First-principles data

Q: What does HSE06 hybrid DFT give for 1T-Li2MnO2?
A: The theoretical E_gap is 4.38 eV.

Q: What does DFT (PBE) give for orthorhombic BNbOSc (space group Cmcm, No. 63)?
A: The theoretical E_gap is 0.00 eV.

Task: estimate the G0W0 with spin-orbit coupling result for Bi2OS2 (space group P4/nmm).
Answer: theoretical E_gap 0.77 eV
Experiment gives it an optical gap of 0.99 eV (from a Tauc plot that assumes a direct transition, at an unstated temperature, by diffuse reflectance, on a powder).

Task: estimate the r2SCAN meta-GGA result for orthorhombic MnRhZn (space group Imm2, No. 44).
Answer: theoretical E_gap 0.00 eV

Q: What does r2SCAN meta-GGA give for CsZnAlSe3 (space group Pm)?
A: The theoretical E_gap is 1.71 eV.

Q: What does HSE06 hybrid DFT give for phase II of Ag3C6CoN6?
A: The theoretical E_gap is 4.73 eV.

Q: What does HSE06 hybrid DFT give for Hf3GeO8 (space group I-42m)?
A: The theoretical E_gap is 6.37 eV.

Q: What does DFT (PBE) give for trigonal Al2Li13Si3 (space group P-3m1, No. 164)?
A: The theoretical E_gap is 0.00 eV.

Task: estimate the r2SCAN meta-GGA result for rhombohedral LaNi8 (space group R-3m, No. 166).
Answer: theoretical E_gap 0.00 eV

Task: estimate the HSE06 hybrid DFT result for orthorhombic BaHf2O6Sr (space group Pmc21, No. 26).
Answer: theoretical E_gap 5.44 eV

Task: estimate the DD-r2SCANH with spin-orbit coupling result for tetragonal Cl4O2Rb3Sb (space group P4/mbm, No. 127).
Answer: theoretical E_gap 4.58 eV

Task: estimate the HSE06 hybrid DFT result for BaC2 (space group R-3m) (no spin).
Answer: theoretical E_gap 3.82 eV

Task: estimate the DD-r2SCANH with spin-orbit coupling result for monoclinic CuLaS2 (space group P21/c, No. 14).
Answer: theoretical E_gap 2.33 eV

Q: What does r2SCAN meta-GGA give for cubic K2Pt (space group Fm-3m, No. 225)?
A: The theoretical E_gap is 1.57 eV.

Q: What does HSE06 hybrid DFT give for ZnAl2Te4 (space group Pc)?
A: The theoretical E_gap is 2.45 eV.

Task: estimate the r2SCAN meta-GGA result for triclinic Cr3S4V (space group P-1, No. 2).
Answer: theoretical E_gap 0.19 eV

Task: estimate the r2SCAN+U result for NiAs-type MnO.
Answer: theoretical E_gap 1.80 eV
Measurements on MnO (Fm-3m) find a band gap of 4.1 eV (powder, O K-edge x-ray emission and absorption).

Q: What does HSE06 hybrid DFT give for orthorhombic Ba2Sb2Zn (space group Ibam, No. 72)?
A: The theoretical E_gap is 0.80 eV.

Task: estimate the HSE06 hybrid DFT result for orthorhombic Cs2O7PbTa2 (space group Fmm2, No. 42).
Answer: theoretical E_gap 3.99 eV

Q: What does HSE06 hybrid DFT give for monoclinic O3SeTl2 (space group Cm, No. 8)?
A: The theoretical E_gap is 3.78 eV.

Task: estimate the r2SCAN meta-GGA result for rhombohedral Ag2O6PbW (space group R3, No. 146).
Answer: theoretical E_gap 0.37 eV

Q: What does HSE06 hybrid DFT give for orthorhombic BBaF3O (space group Ama2, No. 40)?
A: The theoretical E_gap is 8.01 eV.

Q: What does HSE06 hybrid DFT give for tetragonal GaHg2Se4Tl (space group P-421c, No. 114)?
A: The theoretical E_gap is 2.23 eV.

Task: estimate the HSEsol result for tetragonal AgBr3Rb (space group I4/mmm, No. 139) (ISPIN = 1).
Answer: theoretical E_gap 0.00 eV

Q: What does HSE06 hybrid DFT give for Zn2GaSbN4 (space group I-4)?
A: The theoretical E_gap is 1.85 eV.

Q: What does r2SCAN+U give for CdNiFe4O8 (space group R3m)?
A: The theoretical E_gap is 1.82 eV.

Task: estimate the HSE06 with spin-orbit coupling result for K2NiSb2 (space group Cmcm).
Answer: theoretical E_gap 1.12 eV

Q: What does an optimally tuned hybrid with spin-orbit coupling give for orthorhombic CsMoNbO6 (space group Ima2, No. 46)?
A: The theoretical E_gap is 4.42 eV.

Q: What does r2SCAN meta-GGA give for tetragonal C2N3V5 (space group I4/mmm, No. 139) (ISPIN = 1)?
A: The theoretical E_gap is 0.00 eV.

Task: estimate the r2SCANh result for hexagonal La3NaS7Sn (space group P63, No. 173).
Answer: theoretical E_gap 3.14 eV

Task: estimate the r2SCAN+U result for tetragonal CuO6Sr2W (space group I4/m, No. 87).
Answer: theoretical E_gap 0.79 eV

Q: What does r2SCAN+U give for orthorhombic Fe2O3 (space group Cmc21, No. 36)?
A: The theoretical E_gap is 3.06 eV.
As measured, Fe2O3 (α, R-3c) has a band gap of 2.2 eV (pure).